## monoclinic Y3AlO6 in Cm, No. 8
MACE-MPA-0+D3(BJ) (machine-learned potential) results
bulk modulus: 75 GPa

## orthorhombic Ga6NP5 in C222, No. 21, -1.2% isotropic strain within the (001) plane
PBE results
orientationally averaged effective hole mass (harmonic average): 0.198 m_0
E(ε) − E(0): 2.607 meV/atom
mean in-plane stress σ∥ (positive = tensile): -1.817 GPa

## orthorhombic calcium sulphate (CaSO4) in Pmn21, No. 31
PBE results
calculated band-gap energy: 6.02 eV

## orthorhombic TiMnGa2 in Cmmm, No. 65, +2.25% isotropic strain within the (001) plane
PBEsol results
unit-cell edge length a: 5.480 angstrom
cell length b: 11.06 angstrom
unit-cell parameter c: 3.793 angstrom
crystal density: 7.000 g/cc
average nearest-neighbour interatomic distance: 2.668 angstrom
shortest Ga–neighbor distance in the first coordination shell: 2.660 angstrom

## B1 magnesium sulphide, +2.25% isotropic strain within the (111) plane
RPBE results
electron band mass: 0.35 m_0

## Mn3Ga in Pm
PBEsol results
near-Fermi-level density of states (DOS, window half-width ≈ 0.2 eV): 1.012 states/eV per atom
max. atomic spin moment ms: 2.310 Bohr magnetons
measured: Mn3Ga (I4/mmm): ordered moment 3 μB (powder, for Mn, neutron diffraction)

## trigonal Mg8SSe4Te3 in P3m1, No. 156
LDA results
electron band mass: 0.20 m_0

## Ta2Nb3C5 in Immm, -1.5% uniaxial strain along [100]
r2SCAN results
near-Fermi-level density of states (DOS, window half-width ≈ 0.2 eV): 0.318 states/eV per atom
E(ε) − E(0): 4.331 meV/atom
axial stress under uniaxial loading (tensile positive): -8.140 GPa